formula  space group  functional  result  measured
Sm4GaSbS9  Aea2  r2SCAN-L  a 13.690 angstrom; cell parameter along the b axis 14.075 angstrom; lattice constant c 14.314 angstrom  a = 13.64, b = 13.983, c = 14.166 Å (293 K, diffraction, on the paper's own axes)
RbBO2  #167  LAK  a 13.158 angstrom; lattice constant c 7.622 angstrom  a = 13.21, c = 7.78 Å
rhombohedral Sb2Te3  -  PBE  a 4.328 angstrom; lattice constant c 32.980 angstrom  a = 4.267, c = 30.468 Å (rhombohedral layered tetradymite type, 300 K, hexagonal setting, powder XRD)
NaCaB5O6(OH)6·5H2O  #2  revTPSS  a 6.702 angstrom; cell parameter along the b axis 8.890 angstrom; lattice constant c 12.942 angstrom; α 105.13 deg; unit-cell angle β 90.35 deg; γ 109.54 deg  -
monoclinic Bi2O3  -  HSE06  a 5.831 angstrom; cell parameter along the b axis 8.426 angstrom; lattice constant c 7.549 angstrom; unit-cell angle β 113.10 deg  a = 5.849, b = 8.166, c = 7.51 Å (monoclinic alpha, P21/c setting, on the paper's own axes)
Mo2N  I41/amd  revTPSS  a 4.232 angstrom; lattice constant c 7.965 angstrom  a = 4.204 Å (β, tetragonal)
La3Se4  #220  r2SCAN+D3  a 9.048 angstrom  a = 9.06 Å (diffraction)
Nb2AlC MAX phase  -  LAK  a 3.126 angstrom; lattice constant c 14.034 angstrom  a = 3.1, c = 13.8 Å (MAX phase)
Ca2ZnSi2O7  #113  r2SCAN+rVV10  a 7.782 angstrom; lattice constant c 4.971 angstrom  a = 7.823, c = 5.013 Å (hardystonite)
Na2Ga2GeS6  #43  AM05  a 12.540 angstrom; cell parameter along the b axis 22.700 angstrom; lattice constant c 7.446 angstrom  a = 12.405, b = 22.73, c = 7.274 Å (single crystal, 293 K, single-crystal X-ray diffraction, on the paper's own axes)
ThOS  #129  PBEsol  a 3.936 angstrom; lattice constant c 6.695 angstrom  a = 3.96, c = 6.73 Å (PbFCl type)
Ti3O5(OH)2  C2/m  r2SCAN  a 16.026 angstrom; cell parameter along the b axis 3.734 angstrom; lattice constant c 9.435 angstrom; unit-cell angle β 98.80 deg  -
YRh2  #227  BEEF-vdW  a 7.583 angstrom  a = 7.488 Å (C15 Cu2Mg type)
TbInO3  #185  LDA  a 6.234 angstrom; lattice constant c 12.127 angstrom  a = 6.319, c = 12.295 Å (hexagonal YMnO3 type)
rhombohedral BiI3  #148  PBE0  a 7.745 angstrom; lattice constant c 22.991 angstrom  a = 7.5 Å
Rb2Zn3(SeO3)4  #14  HSE06+D3  a 14.054 angstrom; cell parameter along the b axis 7.001 angstrom; lattice constant c 14.536 angstrom; unit-cell angle β 94.24 deg  -
L10 FePt  P4/mmm  MS2  a 2.721 angstrom; lattice constant c 3.653 angstrom  a = 2.722, c = 3.7 Å (diffraction)
Tl2O  #166  vdW-DF-cx  a 3.519 angstrom; lattice constant c 37.755 angstrom  a = 3.516, c = 37.67 Å (trigonal)
C15 ZrFe2  -  r2SCAN+D4  a 7.085 angstrom  a = 7.074 Å (C15 Laves, polycrystal, X-ray diffraction)
chalcopyrite AgGaS2  -  r2SCAN-L  a 5.792 angstrom; lattice constant c 10.370 angstrom  a = 5.763, c = 10.313 Å (single crystal, 298 K, X-ray diffraction)
beta-FeSO4  -  PBE  a 8.778 angstrom; cell parameter along the b axis 6.893 angstrom; lattice constant c 4.882 angstrom  a = 8.704, b = 6.801, c = 4.787 Å (293 K, diffraction, on the paper's own axes)
chalcopyrite ZnGeP2  I-42d  SCAN  a 5.433 angstrom; lattice constant c 10.713 angstrom  a = 5.466, c = 10.722 Å (single crystal)
211 MAX phase Ta2AlC  -  PBE+D3  a 3.065 angstrom; lattice constant c 13.833 angstrom  a = 3.08 Å (powder, X-ray diffraction)
Na2ZnGe2S6  #9  HSEsol  a 7.283 angstrom; cell parameter along the b axis 12.293 angstrom; lattice constant c 11.433 angstrom; unit-cell angle β 100.73 deg  -